Computed values

DFT-r2SCAN predicts that orthorhombic Ga2AlMn2 [Cmmm] (remark: doubtful: it includes the strain energy of another functional's geometry) has an E_f of -0.14 eV per atom.

DFT-r2SCAN predicts that tetragonal Hf3Sr2BaO9 [P4/mmm] (remark: doubtful: it includes the strain energy of another functional's geometry) has an E_f of -3.73 eV per atom.

rSCAN predicts that orthorhombic NiTaSi2 [Pmn21] (remark: doubtful: it includes the strain energy of another functional's geometry) has an E_f of -0.29 eV per atom.

DFT-PBEsol gives tetragonal Cu7Ag2Cd3 [P-4m2] an E_f of 0.07 eV per atom.

DFT-PBE predicts that rhombohedral Ga3In4Sb7 [R3m] has an E_f of -0.12 eV per atom.

PBEsol+D3(BJ) gives trigonal ordered ZnS0.5Se0.5 [P3m1] an E_f of -0.67 eV per atom.

SevenNet-l3i5 (machine-learned potential) gives Ag8Sb3As [P4mm] an E_f of 0.06 eV per atom.

DFT-PBEsol gives TaNbP2 [Pc] an E_f of -1.06 eV per atom.

DFT-r2SCAN predicts that orthorhombic TaCu3Se2S2 [Cmm2] has an E_f of -0.67 eV per atom.

DFT-PBEsol predicts that TaRuCoAl [P4mm] (remark: doubtful: it includes the strain energy of another functional's geometry) has an E_f of -0.48 eV per atom.

DFT-r2SCAN gives monoclinic ordered Sn0.6Si0.4 [Cm] an E_f of 0.11 eV per atom.

PET-OMAD-S (machine-learned potential) predicts that hexagonal Nb2TaP3 [P-6m2] has an E_f of -1.07 eV per atom.

MACE-MPA-0 (machine-learned potential) predicts that rhombohedral ordered MnS0.25Se0.25Te0.5 [R3m] has an E_f of -0.28 eV per atom.

DFT-PBE gives tetragonal Pt3FePd4 [I4/mmm] (remark: doubtful: it includes the strain energy of another functional's geometry) an E_f of -0.06 eV per atom.

rVV10 gives trigonal ordered MoS1.5Se0.5 [P3m1] an E_f of -0.87 eV per atom.

DFT-PBEsol predicts that Sr2PbNbO6 [I4/m] (remark: doubtful: it includes the strain energy of another functional's geometry) has an E_f of -2.48 eV per atom.

DFT (LDA) gives cubic Pt6PbMgO8 [Pm-3] (remark: doubtful: it includes the strain energy of another functional's geometry) an E_f of -0.93 eV per atom.

PBE+D3(BJ) predicts that monoclinic TaZr2HfS8 [P2/m] has an E_f of -1.51 eV per atom.

vdW-DF-cx predicts that trigonal Hf6C5N [P-3m1] (remark: doubtful: it includes the strain energy of another functional's geometry) has an E_f of -1.30 eV per atom.

DFT-PBEsol predicts that LiCaSn [P-6m2] has an E_f of -0.60 eV per atom.

DFT-PBEsol gives trigonal ordered Cd0.5Zn0.5O [P3m1] an E_f of -1.19 eV per atom.

DFT-PBE predicts that rhombohedral TiMg2GeO6 [R3] has an E_f of -2.61 eV per atom.

DFT-PBE predicts that orthorhombic Nb3HfGe4 [Pmmn] (remark: doubtful: it includes the strain energy of another functional's geometry) has an E_f of -0.27 eV per atom.

DFT (LDA) predicts that rhombohedral InSc6N7 [R-3m] has an E_f of -2.05 eV per atom.

r2SCAN+D3(BJ) predicts that orthorhombic VAsF [Cmmm] (remark: not the ground state; doubtful: it includes the strain energy of another functional's geometry) has an E_f of -1.44 eV per atom.

PBE+U gives orthorhombic PbFe2V3O8 [Ama2] an E_f of -1.92 eV per atom.

PBE+U gives cubic Ni3PF12 [Im-3m] an E_f of -2.38 eV per atom.

DFT-r2SCAN gives BaCaTi2O6 [Amm2] (remark: doubtful: it includes the strain energy of another functional's geometry) an E_f of -3.42 eV per atom.

DFT-PBE gives OsRuAs4 [P2/m] an E_f of -0.29 eV per atom.

AM05 predicts that orthorhombic Ti2MgO5 [Cmc21] has an E_f of -3.12 eV per atom. Experiment gives Ti2MgO5 (Cmcm) a formation enthalpy of -2509 kJ/mol, or -3.251 eV/atom (298 K, NIST-JANAF thermochemical tables).

DFT-PBE gives rhombohedral AsMn2SbO6 [R3m] an E_f of -1.40 eV per atom.

DFT-PBE predicts that Y2ScAlN4 [P2/m] (remark: doubtful: it includes the strain energy of another functional's geometry) has an E_f of -1.45 eV per atom.